Calculated properties

Ba5Pd3 [C2/m] | r2SCAN | enthalpy of formation: -0.44 eV/atom
(112)-oriented V2Fe3Pt3 surface [Pmmm] | r2SCAN | work function: 4.91 eV
BaIn [P63/mmc] | r2SCAN+rVV10 | interlayer sliding barrier: 0.72 meV/Å^2 | interlayer sliding barrier (at the harder gap if there are two): 0.72 meV/Å^2
K3AgSn3Se8 [P4/nbm] | r2SCAN+rVV10 | enthalpy of formation: -0.79 eV/atom
MnAl15Sn8O32 [P1] | r2SCAN | bulk modulus B0: 61 GPa
Gd4Ga2O9 [P21/c] | r2SCAN | bulk modulus B0: 117 GPa
PrTi6As7O24 [P1] | HSE06 with spin-orbit coupling where it matters, at 300 K (remark: without spin-orbit coupling) | density of states effective mass for electrons mde with the HSE06 hybrid functional: 3.09 mₑ
(100)-oriented ScTi2N surface [Cmmm] | BEEF-vdW, on RPBE's structures | H adsorption energy (BEEF-vdW): -1.05 eV
Li2In2SiSe6 [Cc] | HSE06 | theoretical energy band gap: 2.44 eV; vs experiment: band gap = 2.54 eV (powder)
Ag16Ga7Al8BSe32 [I-4] | HSEsol | theoretical energy band gap: 1.85 eV
cubic tungsten carbide | r2SCAN | volume: 10.4 Å³/atom; vs experiment: WC (P-6m2): volume = 10.32 Å³/atom (diffraction)
iseite (Mn2Mo3O8) | HSE06 | volume: 11.4 Å³/atom; vs experiment: volume = 11.50 Å³/atom (diffraction)